Crystal; Space group; System; experiment; Theory; Remark; Result
Zn₇MgO₈; I4̄m2, No. 119; Ga_{Zn} defect (site 2 of 2), site fraction 1/14; -; HSE; -; "calculated widest gap near the Fermi level 2.340 eV; calculated gap between filled and empty levels 0.000 eV"
MoBi₆O₁₂; R3̄, No. 148; S_{O} defect (next to 2 Bi), site fraction 1/24; -; HSE; doubtful: the cells may differ in a second way, such as a distortion that only some of them made, so their differences needn't come from the stated change; "calculated widest gap near the Fermi level 3.011 eV; calculated gap between filled and empty levels 3.011 eV"
CsRbTl2I4; P2/m; -; -; GW (G0W0@r²SCAN); -; "calculated widest gap near the Fermi level 4.687 eV; calculated gap between filled and empty levels 4.687 eV"
calcium hexafluorozirconate (CaZrF₆); Cmme, No. 67; neutral V_{Ca} defect, 32-atom simulation cell; -; r²SCAN50; doubtful; calculated widest gap near the Fermi level 6.429 eV
MgZnGa2Al2O8; Imm2; neutral H interstitial, 28-atom cell; -; PBE0; -; "calculated widest gap near the Fermi level 3.366 eV; calculated gap between filled and empty levels 3.366 eV; net spin moment of the cell 1 μB; largest spin moment on one atom 0.341 μB"
SrN₆; Fddd, No. 70; S_{N} defect (3-fold site), site fraction 1/36; -; DD-RSH-CAM; -; "calculated widest gap near the Fermi level 5.003 eV; calculated gap between filled and empty levels 5.003 eV; net spin moment of the cell 1 μB; largest spin moment on one atom 0.230 μB"
In2Ga5P7; Cm; Si substituting for Ga (site 1 of 5), 1 in 10; -; HSE; -; "calculated widest gap near the Fermi level 1.738 eV; calculated gap between filled and empty levels 0.000 eV"
bismuth tantalate (BiTaO₄); Pnc2, No. 30; -; BiTaO4 (P-1): band gap 2.77 eV (powder, UV-visible diffuse reflectance); HSE; -; "calculated widest gap near the Fermi level 4.482 eV; calculated gap between filled and empty levels 4.482 eV"
GaB₄P₅; Imm2, No. 44; Ge_{B} defect (site 1 of 2), site fraction 1/12; -; HSE; -; "calculated widest gap near the Fermi level 0.625 eV; calculated gap between filled and empty levels 0.000 eV"
M'-yttrium tantalate; -; Mo_{Ta} defect, site fraction 1/4; YTaO4 (P2/c): optical gap 5.1 eV (at an unstated temperature, from absorption and luminescence, on a powder); r²SCAN; -; "calculated widest gap near the Fermi level 2.302 eV; calculated gap between filled and empty levels 0.687 eV"
LiHFeAsO5; P-1; Pb substituting for Li, 1 in 4; -; HSE; not the ground state; "calculated widest gap near the Fermi level 1.956 eV; calculated gap between filled and empty levels 0.087 eV; net spin moment of the cell 19 μB; largest spin moment on one atom 4.228 μB"
SrPdBi2O6; R3; Lu substituting for Sr, 1 in 4; -; GGA-PBEsol; -; "calculated widest gap near the Fermi level 0.627 eV; calculated gap between filled and empty levels 0.000 eV"
MgTl2SiTe4; I-42m; neutral Si vacancy, 32-atom cell; -; GW (G0W0@r²SCAN); -; "calculated widest gap near the Fermi level 1.145 eV; calculated gap between filled and empty levels 1.145 eV"
ZnCaBaS₃; Cmcm, No. 63; -; -; HISS; -; "calculated widest gap near the Fermi level 3.628 eV; calculated gap between filled and empty levels 3.628 eV"
Cd₂Pb₂S₃Te; Pm, No. 6; Ga_{Pb} defect (4-fold site), site fraction 1/8; -; HSE; -; "calculated widest gap near the Fermi level 1.297 eV; calculated gap between filled and empty levels 0.000 eV"
TiZrBa₂O₆; Fm3̄m, No. 225; neutral Liᵢ defect, 40-atom simulation cell; undoped TiZrBa2O6 (alloy, Pm-3m): band gap 3.3 eV (diffuse reflectance); GGA-PBEsol; -; "calculated widest gap near the Fermi level 2.513 eV; calculated gap between filled and empty levels 0.000 eV"